Relaxed structures from a DFT study of In on Hf's site in HfZrO4 (Cmmm)

They can include metastable forms and reference structures, such as a clean host or a free molecule. Learned potentials proposed many of the starting structures, and made any amorphous part.

A periodic cell (Hf11InO48Zr12, charge +1), relaxed in r2SCAN with forces of up to 0.15 eV/Å left:
72
Lattice="6.855 -6.8707 0 -6.855 -6.8707 0 0 0 -9.7154" pbc="T T T"
O 1.396 -10.356 -9.654
Hf -3.369 -10.307 -9.712
O -2.097 -6.863 -9.71
O 2.047 -6.886 -9.711
Hf -0.027 -6.798 -9.677
Hf -3.347 -3.456 -9.688
O -1.292 -3.406 -9.694
In -0.03 -0.17 -9.606
O -0.025 -12.4 -8.061
Zr -0.058 -10.344 -8.085
O -3.383 -8.995 -8.085
O 3.462 -8.992 -8.093
O -0.03 -8.204 -8.116
Zr -3.459 -6.878 -8.093
Zr 3.416 -6.874 -8.103
O -3.386 -4.771 -8.082
O 3.46 -4.744 -8.08
Zr 0.091 -3.458 -8.071
O -0.006 -5.563 -8.048
O -0.004 -1.424 -7.944
O 1.38 -10.289 -6.503
O -4.785 -6.898 -6.468
O -2.107 -6.891 -6.455
Hf -0.037 -6.944 -6.469
O 2.043 -6.916 -6.486
O 4.743 -6.869 -6.473
Hf 6.824 -6.851 -6.505
O -1.316 -3.475 -6.47
Hf -3.367 -3.44 -6.483
Hf -3.383 -10.304 -6.447
O -1.299 -10.287 -6.415
O 1.395 -3.443 -6.428
O 0.024 -12.405 -4.914
Zr 0.173 -10.322 -4.907
O 3.433 -9.005 -4.864
Zr 3.378 -6.9 -4.869
O -0.006 -5.547 -4.885
O -3.441 -4.762 -4.851
Zr -0.01 -3.453 -4.879
O -0.025 -1.319 -4.862
O -3.342 -9.014 -4.769
O -0.053 -8.224 -4.785
Zr -3.459 -6.876 -4.845
O 3.44 -4.776 -4.848
O 4.716 -6.968 -3.266
Hf 6.789 -6.906 -3.345
O 1.396 -10.238 -3.224
O -4.834 -6.81 -3.207
O -2.105 -6.821 -3.237
Hf -0.031 -6.773 -3.247
O 2.042 -6.849 -3.236
O 1.346 -3.45 -3.235
Hf 3.333 -3.511 -3.21
Hf -3.376 -3.446 -3.232
O -1.318 -3.421 -3.228
O -1.237 -10.739 -3.085
O -0.605 -11.874 -2.326
O -3.361 -9.007 -1.655
O -0.011 -1.239 -1.689
O 3.388 -9.007 -1.591
O -0.047 -8.116 -1.633
Zr -3.449 -6.881 -1.608
Zr 3.415 -6.893 -1.613
O -0.01 -5.489 -1.598
O -3.405 -4.756 -1.609
O 3.385 -4.777 -1.587
Zr 0.012 -3.374 -1.596
Zr 0.221 -10.072 -1.522
O -1.281 -10.287 -0.046
O 4.736 -6.854 -0.013
O -4.784 -6.842 -0.014
O 1.386 -3.384 -0.004

A periodic cell (Hf23InO96Zr24, charge +1), relaxed in r2SCAN:
144
Lattice="-13.71 0 0 -6.855 -6.8707 9.7154 -6.855 6.8707 9.7154" pbc="T T T"
O -9.071 0.004 0.008
Hf -6.909 -0.003 0.006
Zr -3.499 -0.005 1.621
Zr -10.246 0.052 1.745
O -15.769 0.058 3.195
Hf -13.695 -0.131 3.3
O -11.617 -0.051 3.333
O -8.94 0.02 3.28
Hf -6.842 -0.001 3.252
O -4.782 -0.007 3.27
O -6.865 -1.339 4.847
Zr -13.703 3.394 4.85
O -17.111 -2.111 4.852
O -10.27 -2.106 4.871
O -13.719 -1.357 4.89
Zr -17.1 0.006 4.856
Zr -10.28 0.013 4.921
O -13.702 1.289 4.858
O -6.858 1.304 4.862
O -17.114 2.114 4.865
O -10.28 2.125 4.858
Zr -6.841 3.422 4.856
O -15.059 -3.463 6.483
O -12.36 -3.457 6.476
O -8.196 -3.455 6.476
Hf -17.142 -3.421 6.472
Hf -10.273 -3.433 6.476
O -5.505 -3.438 6.466
O -15.78 0.003 6.481
Hf -13.706 0.005 6.506
O -11.627 -0.002 6.507
O -8.92 -0.007 6.507
Hf -6.836 -0.047 6.474
O -4.753 -0.011 6.462
Hf -17.138 3.439 6.469
O -15.055 3.438 6.473
O -12.365 3.431 6.473
Hf -10.27 3.435 6.484
O -8.195 3.4 6.467
O -5.491 3.386 6.458
O -6.78 5.446 7.942
O -6.837 -5.573 8.044
O -13.769 -5.574 8.082
O -17.157 -4.779 8.107
O -10.291 -4.762 8.089
Zr -6.847 -3.517 8.096
Zr -13.696 -3.444 8.096
O -17.114 -2.114 8.096
O -10.261 -2.122 8.106
O -6.848 -1.356 8.099
O -13.709 -1.333 8.099
Zr -17.131 0.005 8.094
Zr -10.27 -0.005 8.112
O -13.713 1.32 8.103
O -6.832 1.284 8.086
O -17.131 2.132 8.096
O -10.277 2.111 8.104
Zr -13.709 3.427 8.094
Zr -6.842 3.38 8.079
O -17.186 4.811 8.109
O -10.291 4.764 8.094
O -13.768 5.546 8.094
In -7.046 6.634 9.617
O -9.065 -6.849 9.727
O -12.35 -3.456 9.711
Hf -10.262 -3.452 9.715
O -19.188 -3.41 9.702
Hf -17.109 -3.427 9.729
O -15.038 -3.439 9.71
O -18.475 0.006 9.708
O -15.79 0.008 9.714
Hf -13.711 -0.01 9.721
O -11.624 -0.008 9.716
O -8.916 -0.011 9.711
Hf -6.836 -0.015 9.684
O -19.225 3.433 9.719
O -12.368 3.446 9.712
Hf -10.284 3.44 9.714
Hf -17.143 3.453 9.717
O -15.065 3.451 9.71
O -8.197 3.455 9.696
O -8.169 -3.512 9.754
O -18.995 -6.249 10.479
O -20.083 -5.604 11.303
O -13.748 -5.56 11.335
O -10.319 -4.77 11.332
Zr -13.689 -3.442 11.334
Zr -20.486 -3.345 11.32
O -17.138 -2.09 11.329
O -10.249 -2.123 11.332
O -20.537 -1.326 11.333
O -13.706 -1.334 11.324
Zr -17.142 0.023 11.326
Zr -10.258 -0.005 11.301
O -20.565 1.296 11.325
O -13.717 1.32 11.326
O -17.139 2.14 11.335
O -10.271 2.109 11.325
Zr -20.576 3.402 11.335
Zr -13.715 3.43 11.332
O -17.191 4.81 11.314
O -10.293 4.756 11.344
O -13.753 5.552 11.335
O -17.033 -4.714 11.378
O -20.636 5.48 11.411
O -21.869 -3.55 12.891
O -12.342 -3.462 12.947
Hf -10.262 -3.456 12.942
O -22.64 -0.003 12.941
O -15.787 0 12.94
Hf -13.721 -0.014 12.937
O -11.632 -0.004 12.905
O -15.067 3.447 12.944
O -12.368 3.435 12.948
O -19.192 -3.403 12.971
Hf -17.105 -3.393 12.972
O -15.03 -3.411 12.958
Hf -20.552 0.006 12.959
O -18.475 0.003 12.959
O -21.916 3.388 12.97
O -19.227 3.427 12.963
Hf -10.285 3.425 12.951
Hf -17.149 3.464 12.956
O -13.682 -1.332 14.549
Zr -10.335 -0.001 14.487
O -13.698 1.315 14.542
O -23.974 -2.114 14.552
O -17.109 -2.092 14.598
O -20.573 -1.347 14.555
Zr -17.098 0.015 14.564
O -20.552 1.297 14.576
O -17.131 2.123 14.56
O -10.293 2.105 14.573
Zr -20.572 3.385 14.582
Zr -13.717 3.426 14.568
O -22.611 -0.004 16.106
Hf -20.503 -0.038 16.178
O -18.482 -0.001 16.168
O -15.786 0.005 16.208
Hf -13.696 0.007 16.166
O -11.588 0.01 16.184
Zr -23.815 0.024 17.63
Zr -17.176 0.005 17.806
O -18.558 -0.005 19.42

A periodic cell (Hf23InO96Zr24, charge +1), relaxed in r2SCAN:
144
Lattice="-13.71 0 0 -6.855 -6.8707 9.7154 -6.855 6.8707 9.7154" pbc="T T T"
O -8.941 0.001 0.001
Zr -10.295 0.002 1.62
Zr -3.421 0.006 1.614
O -15.791 0.011 3.246
O -8.927 -0.015 3.237
Hf -6.855 -0.029 3.227
O -4.777 -0.015 3.245
Hf -13.705 0.017 3.283
O -11.611 -0.015 3.266
O -17.106 -2.108 4.847
O -6.845 1.338 4.824
O -10.155 -2.156 4.927
O -13.703 -1.338 4.887
O -6.886 -1.337 4.905
Zr -17.127 0.009 4.852
Zr -10.256 -0.016 4.862
O -13.699 1.33 4.897
O -17.13 2.124 4.859
O -10.256 2.097 4.858
Zr -13.684 3.437 4.878
O -12.35 -3.467 6.481
Hf -10.367 -3.511 6.493
Hf -17.085 -3.42 6.477
O -15.028 -3.434 6.49
O -5.464 -3.354 6.476
O -15.787 -0.008 6.483
Hf -13.701 -0.009 6.484
O -11.611 -0.027 6.477
O -8.915 0.041 6.484
O -4.774 0.016 6.475
Hf -6.846 0.103 6.461
Hf -17.128 3.445 6.479
O -15.047 3.445 6.482
O -12.344 3.434 6.485
Hf -10.267 3.417 6.477
O -8.184 3.461 6.469
O -5.507 3.465 6.469
O -8.086 -3.872 6.604
O -7.454 -4.999 7.364
O -6.859 5.665 8.019
O -13.713 -5.548 8.101
O -10.304 -4.782 8.111
O -17.122 -4.742 8.092
Zr -13.687 -3.448 8.118
O -17.159 -2.112 8.118
O -10.195 -2.143 8.057
O -13.696 -1.34 8.092
O -6.875 -1.24 8.078
Zr -17.131 0.014 8.093
Zr -10.269 -0.011 8.093
O -13.698 1.323 8.094
O -6.842 1.391 8.102
O -17.137 2.124 8.102
O -10.259 2.103 8.101
Zr -13.691 3.438 8.086
Zr -6.848 3.514 8.094
O -10.276 4.74 8.094
O -17.14 4.77 8.095
O -13.714 5.547 8.096
Zr -6.64 -3.203 8.195
O -18.476 -6.815 9.707
O -8.964 -6.842 9.704
Hf -17.061 -3.448 9.732
O -15.016 -3.448 9.721
O -12.32 -3.432 9.711
Hf -10.22 -3.445 9.712
O -8.126 -3.425 9.677
O -18.489 0.012 9.708
O -15.786 -0.005 9.707
Hf -13.701 -0.01 9.685
O -11.616 -0.02 9.705
O -8.926 0.014 9.712
Hf -20.567 0.085 9.749
Hf -17.125 3.447 9.718
O -15.047 3.445 9.704
O -12.349 3.439 9.715
Hf -10.26 3.432 9.716
O -19.206 3.489 9.708
O -8.168 3.485 9.723
Hf -13.711 6.867 9.71
O -11.631 6.853 9.716
O -19.165 -3.488 9.766
In -20.58 6.725 9.845
O -13.697 -5.558 11.344
O -17.101 -4.763 11.346
O -10.251 -4.746 11.342
Zr -13.661 -3.448 11.343
O -17.117 -2.119 11.33
O -10.241 -2.115 11.324
O -20.571 -1.316 11.309
O -13.703 -1.334 11.301
Zr -17.135 -0.005 11.327
Zr -10.276 -0.002 11.334
O -13.708 1.327 11.297
O -17.116 2.119 11.336
O -10.257 2.112 11.331
Zr -20.508 3.434 11.348
Zr -13.718 3.437 11.296
O -17.12 4.755 11.349
O -10.252 4.76 11.334
O -13.711 5.539 11.329
O -20.569 -5.525 11.417
Zr -20.591 -3.467 11.378
O -20.561 1.327 11.362
O -20.551 5.466 11.516
O -15.034 -3.425 12.944
O -18.499 -0.017 12.928
O -15.801 -0.007 12.945
Hf -13.722 0.008 12.879
O -11.634 -0.009 12.932
O -12.32 3.448 12.917
Hf -10.217 3.443 12.941
O -21.902 -3.413 12.985
O -19.208 -3.429 12.962
Hf -17.125 -3.442 12.956
O -12.345 -3.42 12.959
Hf -10.27 -3.419 12.962
O -22.658 0.004 12.97
Hf -20.579 -0.033 12.962
O -21.882 3.394 12.963
O -19.173 3.417 12.992
Hf -17.087 3.427 12.968
O -15.003 3.439 12.973
O -13.717 -1.308 14.526
O -13.678 1.338 14.472
Zr -13.552 3.431 14.496
Zr -13.705 -3.439 14.564
O -17.148 -2.134 14.57
O -10.297 -2.095 14.583
O -20.56 -1.327 14.584
Zr -17.184 -0.031 14.559
Zr -10.313 0.017 14.577
O -20.564 1.314 14.573
O -17.121 2.09 14.573
O -10.294 2.13 14.573
Zr -20.564 3.424 14.561
O -15.833 -0.089 16.143
Hf -13.765 -0.027 16.055
O -22.669 0.007 16.182
Hf -20.584 0.002 16.195
O -18.504 0.008 16.191
O -11.684 0.09 16.21
Zr -24.009 0.008 17.816
Zr -17.135 -0.03 17.808

A periodic cell (Hf11InO48Zr12, charge +1), relaxed in HSE06 with forces of up to 0.30 eV/Å left:
72
Lattice="6.855 -6.8707 0 -6.855 -6.8707 0 0 0 -9.7154" pbc="T T T"
Hf -3.372 -10.307 -9.711
O 1.382 -10.348 -9.667
O -2.109 -6.862 -9.709
O 2.067 -6.883 -9.71
Hf -0.023 -6.795 -9.677
Hf -3.35 -3.456 -9.691
O -1.284 -3.413 -9.694
In -0.025 -0.175 -9.602
O -0.021 -12.398 -8.075
Zr -0.048 -10.347 -8.088
O -3.391 -8.987 -8.085
O 3.461 -8.986 -8.092
O -0.023 -8.21 -8.117
Zr -3.459 -6.878 -8.092
Zr 3.422 -6.875 -8.102
O -3.392 -4.776 -8.081
O 3.461 -4.753 -8.081
Zr 0.086 -3.457 -8.069
O -0.003 -5.556 -8.049
O 0 -1.428 -7.957
O 1.369 -10.296 -6.496
O -4.771 -6.898 -6.465
O -2.115 -6.889 -6.457
Hf -0.032 -6.949 -6.472
O 2.06 -6.911 -6.485
O 4.737 -6.87 -6.47
Hf 6.829 -6.847 -6.503
O -1.304 -3.468 -6.466
Hf -3.367 -3.439 -6.481
Hf -3.384 -10.303 -6.449
O -1.286 -10.296 -6.426
O 1.378 -3.442 -6.43
O 0.032 -12.397 -4.908
Zr 0.169 -10.321 -4.908
O 3.428 -8.997 -4.863
Zr 3.377 -6.898 -4.866
O -0.006 -5.54 -4.884
O -3.437 -4.769 -4.851
Zr -0.012 -3.455 -4.878
O -0.021 -1.33 -4.861
O -3.351 -9.007 -4.777
O -0.049 -8.231 -4.788
Zr -3.448 -6.876 -4.844
O 3.434 -4.78 -4.848
O 4.71 -6.964 -3.265
Hf 6.794 -6.911 -3.342
O 1.381 -10.236 -3.225
O -4.818 -6.823 -3.212
O -2.115 -6.829 -3.234
Hf -0.028 -6.774 -3.245
O 2.057 -6.85 -3.235
Hf 3.319 -3.506 -3.213
Hf -3.38 -3.444 -3.232
O -1.308 -3.416 -3.226
O 1.329 -3.442 -3.233
O -1.226 -10.742 -3.084
O -0.62 -11.85 -2.33
O -3.37 -9.001 -1.653
O -0.008 -1.245 -1.676
O 3.39 -8.998 -1.593
O -0.044 -8.123 -1.629
Zr -3.453 -6.881 -1.607
Zr 3.42 -6.891 -1.612
O -0.009 -5.483 -1.599
O -3.413 -4.765 -1.611
O 3.38 -4.782 -1.592
Zr 0.009 -3.38 -1.591
Zr 0.209 -10.073 -1.523
O -1.271 -10.28 -0.034
O 4.731 -6.858 -0.013
O -4.773 -6.848 -0.011
O 1.368 -3.394 0

A periodic cell (Hf11InO48Zr12, charge +1), relaxed in DD-RSH-CAM with forces of up to 0.14 eV/Å left:
72
Lattice="6.855 -6.8707 0 -6.855 -6.8707 0 0 0 -9.7154" pbc="T T T"
Hf -3.379 -10.307 -9.709
O 1.373 -10.339 -9.673
O -2.108 -6.863 -9.71
O 2.073 -6.878 -9.711
Hf -0.019 -6.796 -9.677
Hf -3.356 -3.453 -9.691
O -1.286 -3.413 -9.695
In -0.021 -0.187 -9.598
O -0.015 -12.402 -8.074
Zr -0.048 -10.351 -8.086
O -3.401 -8.992 -8.082
O 3.457 -8.988 -8.09
O -0.017 -8.206 -8.112
Zr -3.453 -6.881 -8.091
Zr 3.424 -6.873 -8.101
O -0.002 -5.559 -8.052
O -3.397 -4.774 -8.084
O 3.456 -4.75 -8.082
Zr 0.083 -3.459 -8.068
O 0.004 -1.431 -7.951
Hf -0.018 -13.718 -6.503
O 1.363 -10.301 -6.49
O -4.763 -6.894 -6.466
O -2.115 -6.891 -6.454
Hf -0.026 -6.945 -6.472
O 2.069 -6.907 -6.482
O 4.738 -6.869 -6.471
O -1.302 -3.469 -6.465
Hf -3.37 -3.443 -6.481
Hf -3.388 -10.306 -6.446
O -1.285 -10.299 -6.429
O 1.366 -3.45 -6.429
O 0.036 -12.403 -4.912
Zr 0.166 -10.323 -4.91
O 3.429 -8.999 -4.865
Zr 3.382 -6.899 -4.865
O -0.008 -5.54 -4.879
Zr -0.017 -3.456 -4.873
O -0.024 -1.324 -4.86
O -3.36 -9.01 -4.781
O -0.04 -8.227 -4.795
Zr -3.444 -6.875 -4.843
O -3.434 -4.766 -4.848
O 3.429 -4.779 -4.845
O 4.711 -6.955 -3.265
Hf 6.794 -6.911 -3.345
O 1.375 -10.228 -3.226
O 2.065 -6.85 -3.236
O -4.811 -6.824 -3.211
O -2.114 -6.839 -3.235
Hf -0.021 -6.775 -3.247
Hf 3.31 -3.506 -3.214
Hf -3.385 -3.441 -3.229
O -1.309 -3.417 -3.226
O 1.322 -3.442 -3.23
O -1.217 -10.738 -3.092
O -0.619 -11.829 -2.352
O -3.376 -9.005 -1.65
O -0.009 -1.239 -1.68
O 3.402 -8.998 -1.593
O -0.035 -8.117 -1.63
Zr -3.45 -6.88 -1.608
Zr 3.424 -6.891 -1.61
O -0.008 -5.484 -1.602
O -3.418 -4.763 -1.609
O 3.386 -4.779 -1.593
Zr -0.002 -3.384 -1.592
Zr 0.197 -10.068 -1.526
O -1.271 -10.276 -0.025
O -4.756 -6.859 -0.009
O 4.724 -6.864 -0.009
O 1.356 -3.397 -0.002

A periodic cell (Hf11InO48Zr12, charge -3), relaxed in DD-RSH-CAM with forces of up to 0.16 eV/Å left:
72
Lattice="6.855 -6.8707 0 -6.855 -6.8707 0 0 0 -9.7154" pbc="T T T"
O 1.404 -10.313 -9.709
O 1.399 -3.422 -9.714
Zr -0.002 -10.327 -8.138
O -3.422 -8.969 -8.087
O 3.425 -8.969 -8.087
O -0.001 -8.186 -8.1
Zr -3.44 -6.872 -8.106
Zr 3.442 -6.872 -8.104
O -0.001 -5.561 -8.099
O -3.42 -4.776 -8.088
O 3.424 -4.776 -8.088
Zr -0.003 -3.417 -8.133
O -0.002 -12.39 -8.031
O -0.001 -1.352 -8.029
O -4.745 -6.871 -6.475
O -2.095 -6.873 -6.473
Hf 0 -6.873 -6.481
O 2.097 -6.873 -6.475
O 4.748 -6.871 -6.474
Hf -3.429 -3.437 -6.477
Hf 3.428 -3.437 -6.477
Hf 0 0 -6.492
O -1.362 -10.284 -6.436
O 1.362 -10.285 -6.439
O -1.364 -3.464 -6.435
O 1.364 -3.462 -6.437
O 0.001 -12.42 -4.858
Zr 0.001 -10.315 -4.857
O -3.44 -8.965 -4.858
O 3.441 -8.965 -4.858
O 0.001 -8.183 -4.858
Zr -3.417 -6.872 -4.858
Zr 3.419 -6.872 -4.858
O 0.001 -5.563 -4.858
O -3.439 -4.78 -4.858
O 3.44 -4.78 -4.858
Zr 0.001 -3.427 -4.859
O 0.001 -1.323 -4.858
O -1.362 -10.284 -3.28
O 1.365 -10.284 -3.283
O -1.361 -3.462 -3.277
O 1.364 -3.463 -3.279
O -4.746 -6.871 -3.242
O -2.095 -6.873 -3.241
Hf 0.001 -6.873 -3.235
O 2.097 -6.873 -3.243
O 4.747 -6.871 -3.241
Hf -3.426 -3.437 -3.239
Hf 3.43 -3.437 -3.239
Hf 0.001 0 -3.224
O 0.003 -12.391 -1.685
O 0.003 -1.353 -1.687
Zr 0.004 -10.327 -1.579
O -3.423 -8.969 -1.629
O 3.424 -8.969 -1.629
O 0.003 -8.185 -1.616
Zr -3.441 -6.872 -1.612
Zr 3.442 -6.872 -1.61
O 0.002 -5.56 -1.617
O -3.422 -4.776 -1.628
O 3.422 -4.776 -1.628
Zr 0.004 -3.417 -1.583
O -1.402 -10.313 -0.001
O -4.706 -6.871 0
O -2.091 -6.873 -0.001
Hf 0.001 -6.872 0
O 2.093 -6.873 0.001
O 4.708 -6.871 -0.001
Hf -3.425 -3.437 -0.001
O -1.398 -3.422 -0.006
Hf 3.426 -3.437 0
In 0.001 -0.003 0
